Q: What does r2SCAN give for a Ca atom occupying a Sr lattice site in Sr₃Rh₂Zn [R3̄c, #167] (1 in 12)?
A: The lattice constant a is 8.734 Å, the cell parameter along the c axis is 14.91 Å, the mean dopant–neighbour distance over the 6 closest atoms is 3.114 Å and the ΔV_atom/V_atom is -1.013 %.

Q: What does PET-OMAD-S (machine-learned potential) give for TaVMo [Imma, #74]?
A: The bulk modulus B_0 is 209 GPa.

Q: What does PBEsol give for a (101̄0) slab of Pd₃In [P6₃/mmc, #194] (9.8 Å film)?
A: The calculated band-gap energy is 0.00 eV.

Task: estimate the PBEsol result for a (110) slab of CoCr₂Se₄ [C2/m, #12] (3.4 Å film) (remark: doubtful).
Answer: surface energy σ 0.62 J m-2

Task: estimate the HSE06 result for a (110) slab of Ti₈C₂N₃ [C2/m, #12] (10.2 Å film).
Answer: calculated band-gap energy 0.00 eV

Task: estimate the optB88-vdW result for MgPt2In [I4/mmm].
Answer: density of states N(E) averaged over approximately E_F ± 0.4 eV 0.309 states/eV per atom

Q: What does PBEsol give for a S atom occupying a Cl lattice site (12-fold site) in Ba₂SrCl₆ [P6̄2m, #189] (1 in 36)?
A: The total magnetic moment per cell is 1 Bohr magnetons and the maximum atom-resolved spin moment is 0.708 Bohr magnetons.

Task: estimate the BEEF-vdW result for a vanadium atom occupying a Co lattice site in cubic Laves phase NbCo₂ (1 in 16) (remark: doubtful: the average over energy may be far from the value at the Fermi level itself, and can even change the other way).
Answer: density of states N(E) averaged over approximately E_F ± 0.4 eV 1.531 states/eV per atom

Experiment gives In (I4/mmm) a volume of 25.49 Å³/atom (diffraction).
Task: estimate the r²SCAN-L result for bct indium metal.
Answer: cell volume per atom 26.9 Å^3/atom

Q: What does rev-vdW-DF2 give for an Al atom occupying an In lattice site in InGeTe [R3̄m, #166] (1 in 8)?
A: The substitution energy E_sub is -0.34 eV.

Q: What does r2SCAN give for neutral antisite Pd on the Zn sublattice (site 3 of 3) in La₂PdZn₄Ga₃ [P4̄m2, #115] (30-atom cell)?
A: The density of states N(E) averaged over approximately E_F ± 0.4 eV is 0.419 states/eV per atom.

Q: What does r2SCAN give for Cs₂SrSnGeSe₄ [Cm, #8] (remark: doubtful)?
A: The m_h* (harmonic average over directions) is 0.544 m0.

Task: estimate the r2SCAN result for Hf₆MnSn₂ [P6̄2m, #189].
Answer: lattice constant a 7.955 Å and cell parameter along the c axis 3.400 Å

Task: estimate the r2SCAN result for Pb substituting for Sn (6-fold site) in Ir2PdSn4 [R-3m] (1 in 16).
Answer: substitution energy E_sub 0.47 eV

Q: What does PBEsol+SOC give for Mn₄RhCo₃ [I4/mmm, #139]?
A: The net magnetic moment μ is 2.02 μB/atom.

Q: What does r2SCAN give for a film, in (001) orientation, of La₄GeSb (about 9 Å thick (on the ordered crystal's own axes), with As for the outermost Sb)?
A: The density of states N(E) averaged over approximately E_F ± 0.2 eV is 1.317 states/eV per atom.

Task: estimate the r2SCAN result for a neutral Sc vacancy in ScPdAg [Cmcm] (36-atom cell).
Answer: average displacement of first-nearest-neighbor atoms away from the defect site -0.032 Å and greatest distance moved by any host atom 0.222 Å

Task: estimate the PBEsol result for the (100) surface of Np2Pd2In [P4/mbm] (7.5 Å film) (remark: not the ground state).
Answer: mean nearest-neighbour (NN) spacing 2.820 Å, z_max − z_min of the slab's atomic positions 6.022 Å and minimum interatomic distance 2.805 Å

Q: What does optB86b-vdW give for YbCr₂Si₂ [I4/mmm, #139] (remark: 4f moments left out)?
A: The density of states N(E) averaged over approximately E_F ± 0.4 eV is 0.871 states/eV per atom, the spin polarization near the Fermi level is 10.07 % and the maximum atom-resolved spin moment is 0.143 Bohr magnetons.

Task: estimate the r2SCAN result for a Cu atom occupying a Ni lattice site in Sc₃Ni₄Ge₂Si₂ [Immm, #71] (25% Cu).
Answer: density of states N(E) averaged over approximately E_F ± 0.4 eV 0.455 states/eV per atom

Q: What does HSE06 give for a neutral La interstitial in La3SeO3 [R-3] (28-atom cell)?
A: The calculated largest gap near E_F is 2.102 eV, the calculated occupied-unoccupied gap is 0.000 eV, the total magnetic moment per cell is 1 Bohr magnetons and the maximum atom-resolved spin moment is 0.126 Bohr magnetons.

Q: What does PET-OMat-S (machine-learned potential) give for Rh₂NiAl [Fm3̄m, #225]?
A: The bulk modulus B_0 is 203 GPa.

Q: What does r2SCAN give for a neutral O interstitial in Ca2Ir4NiP3 [P-4m2] (30-atom cell)?
A: The greatest distance moved by any host atom is 0.117 Å.

Q: What does PBEsol+DMFT give for a neutral Ni-site vacancy in SrMoNiP₂ [I4̄m2, #119] (25-atom cell)?
A: The long-time d-shell moment in the paramagnet (maximum over sites) is 0.161 Bohr magnetons and the highest instantaneous on-site magnetic moment of the d electrons is 1.763 Bohr magnetons.